{"formula": "Na₂HgSnSeS₃", "sg": "P1", "xc": "GGA-PBEsol", "polycrystalline longitudinal sound velocity [km/s]": 3.013, "shear sound speed (polycrystalline) [km/s]": 1.328, "Debye temperature derived from elastic moduli [K]": 147.9}
{"formula": "2H-MoTe2", "sg": "P63/mmc", "case": "+2% uniaxial strain along [0001], other dimensions held", "lab value": "unstrained MoTe2 (P63/mmc): smallest direct gap 1.06 eV (spectroscopic ellipsometry)", "xc": "TASK", "theoretical minimum direct band gap [eV]": 1.153}
{"formula": "half-Heusler ScAuSn", "sg": "F-43m", "case": "-3% [001] uniaxial strain, lateral dimensions fixed", "xc": "r²SCAN", "strain energy [meV per atom]": 10.37, "uniaxial normal stress (compression negative) [GPa]": -5.014}
{"formula": "Sr2CaSnTe4", "sg": "P2/m", "xc": "WC", "ΔHf [eV per atom]": -1.3}
{"formula": "Cs₂AgRhCl₆", "sg": "Fm-3m", "xc": "GGA-PBEsol", "remark": "without LO-TO splitting", "top zone-centre optical mode [cm⁻¹]": 303}
{"formula": "RbKAg₂Se₂", "sg": "P4mm", "xc": "vdW-DF-C09", "wavenumber of the lowest-lying optical phonon at the Brillouin zone centre (negative if imaginary) [cm⁻¹]": 29.07}
{"formula": "ordered Sn₀.₁₂₅Si₀.₃₇₅Ge₀.₅", "sg": "R3m", "xc": "rSCAN", "remark": "doubtful: it includes the strain energy of another functional's geometry", "ΔHf [eV per atom]": 0.1}
{"formula": "Co₉Al₂Ga", "sg": "Immm", "xc": "HSE", "remark": "doubtful: the cell isn't fully relaxed", "theoretical energy gap [eV]": 0.0}